Simulation summary

HSE06 gives PtAgCuAl [P42/mmc] a near-Fermi-level density of states (DOS, window half-width ≈ 0.2 eV) of 0.335 states/eV per atom. HSEsol predicts that ScMnAu4 [P4/mmm] has a total magnetic moment per atom of 0.68 Bohr magnetons per atom. SevenNet-0 (machine-learned potential) predicts that ScGaAu2O6 [P2/m] has an enthalpy of formation of -1.38 eV atom⁻¹. PBEsol predicts that V4Cr [I4/m] has a lowest optical-branch frequency at the BZ center (negative for an imaginary mode) of 206.8 cm^-1. SevenNet-0 (machine-learned potential) predicts that L12 zirconium trialuminide [Pm-3m] (6 GPa) (remark: without LO-TO splitting) has a maximum zone-center phonon frequency (no LO-TO splitting) of 302 cm^-1. HSE06 gives VMo2 [C2/m] a lowest optical-branch frequency at the BZ center (negative for an imaginary mode) of 194.9 cm^-1. HSE06 gives NbZr3Ti2N6 [P-3m1] a theoretical band gap of 0.00 eV. HSEsol gives MgZn4S3Te2 [R3m] a theoretical E_g^dir of 1.181 eV and a hole effective mass m_h* harmonically averaged over directions of 0.398 m_e. PBEsol+U predicts that ZnCd3STe3 [R3m] has an average electron effective mass of 0.07 m_e. r2SCAN gives Cu2CdSiSeTe3 [Cm] (-2% strain applied along the [100] axis) (remark: without LO-TO splitting) a maximum zone-center phonon frequency (no LO-TO splitting) of 371 cm^-1. r²SCAN+SOC predicts that Cu2Ga2STe3 [C2] (+3.6% shear deformation between [100] and [010]) has a theoretical band gap of 0.63 eV. Experimentally, Ga (Cmce) at ambient pressure has a band gap of 0 eV (a metal, no gap). MS-PBEl predicts that Ga [R-3m] (at 3 GPa) has a theoretical band gap of 0.00 eV. r2SCAN gives In3Li [Pm-3m] (at the lattice parameters of In3Ga) (remark: doubtful: the k-mesh, or the interpolation on it, may be too coarse) a near-Fermi-level density of states (DOS, window half-width ≈ 0.2 eV) of 0.456 states/eV per atom and an average v_F of 10.64 10⁵ m/s. r²SCAN+D3(BJ) gives BeMn2O8 [P-3m1] an average electron effective mass of 2.63 m_e. r2SCAN gives Sc4PtIr3 [I4/mmm] an ab-plane electron-phonon resistivity at 300 K of 12.74 μΩ-cm, a phonon-induced electrical resistivity in the c direction at 300 K of 3.664 μΩ-cm, an electron-phonon mass enhancement parameter λ of 0.169 and an average distance an electron travels between collisions at 300 K of 21.49 nm. HSE06 predicts that AuCrS2 [R-3m] (+2% (10-10) biaxial strain, out-of-plane dimension fixed) has a theoretical band gap of 1.80 eV. r2SCAN predicts that SrCa2S3 [P-3m1] (remark: without LO-TO splitting) has a maximum zone-center phonon frequency (no LO-TO splitting) of 312 cm^-1. SevenNet-0 (machine-learned potential) gives Pb4ZnS5 [I-4m2] an enthalpy of formation of -0.45 eV atom⁻¹. PBEsol predicts that KSeO2Br [P21/m] has a volume per atom of 24.0 Å^3/atom. PET-MAD-S 1.6 (machine-learned potential) gives Ga4NPAs2 [P-42m] (remark: without LO-TO splitting) a maximum zone-center phonon frequency (no LO-TO splitting) of 450 cm^-1. LDA predicts that CaMnCr4Se8 [F-43m] (+1% uniaxial strain along [111], other dimensions held) has a largest single-site spin moment (m_max) of 4.661 Bohr magnetons. CAM-B3LYP predicts that Rb2LaBiTe2S2 [P2/m] has a G_H of 19.13 GPa, a VRH Young's modulus of 47.56 GPa, a highest Γ-point phonon frequency of the simulation cell of 218.6 cm^-1, a polycrystalline Poisson's ratio ν (Hill average) of 0.243, a polycrystalline longitudinal sound velocity of 3.421 km/s and a transverse elastic wave velocity in the polycrystal of 1.992 km/s. As measured, unstrained HgO (Imm2) has a volume of 16.13 Å³/atom (diffraction). r²SCAN+D4 gives mercury monoxide [P3221] (+0.8% strain applied along the [0001] axis) a volume per atom of 16.4 Å^3/atom. As measured, unstrained SiO2 (P42/mnm) has an optical gap of 8.75 eV (single crystal, 290 K, optical absorption threshold). r²SCAN+D3(BJ) gives silicon(IV) oxide [C2221] (+4.5% strain along [001], no Poisson relaxation) (remark: doubtful: the cell's symmetry or starting geometry may have kept it from a lower structure) a theoretical E_g^dir of 6.331 eV. PBEsol predicts that Y2O2ClBr [P4mm] has an elastic tensor component C13 of 29.07 GPa, an elastic tensor component C33 of 15.29 GPa, an elastic tensor component C44 of 24.58 GPa, a polycrystalline Poisson's ratio ν (Hill average) of 0.213, a polycrystalline longitudinal sound velocity of 3.761 km/s and a transverse elastic wave velocity in the polycrystal of 2.271 km/s. LDA gives Na2AgPoF [P4/mmm] a volume per atom of 19.4 Å^3/atom. PBEsol gives BaPdO3 [C2/m] an enthalpy of formation of -1.56 eV atom⁻¹. HSE06 predicts that SrCaAuSb [F-43m] (+1.5% strain along [100], no Poisson relaxation) has a theoretical E_g^dir of 0.660 eV, an E_strained − E_unstrained of 1.419 meV per atom and a uniaxial tensile stress (negative in compression) of 1.039 GPa. HSE06 predicts that Mg2Hg3Zn3Te8 [P3m1] has an average electron effective mass of 0.09 m_e. r2SCAN predicts that BaLaZn2Sb2 [P-3m1] has a near-Fermi-level density of states (DOS, window half-width ≈ 0.2 eV) of 0.557 states/eV per atom, a Drude plasma energy ħω_p averaged over directions of 2.920 eV, an in-plane Drude plasma frequency of 2.902 eV, a Drude plasma energy ħω_p along the c axis of 2.956 eV, a mean ρ_0 × λ over crystal directions of 25.08 10⁻¹⁶ Ω m² and a basal-plane ρλ of 27.29 10⁻¹⁶ Ω m². PET-OMAD-S+D3(BJ) (machine-learned potential) gives Au4Se4BrCl3 [P1] an enthalpy of formation of -0.13 eV atom⁻¹. r2SCAN gives Ti5MoCN5 [P3m1] an enthalpy of formation of -1.52 eV atom⁻¹.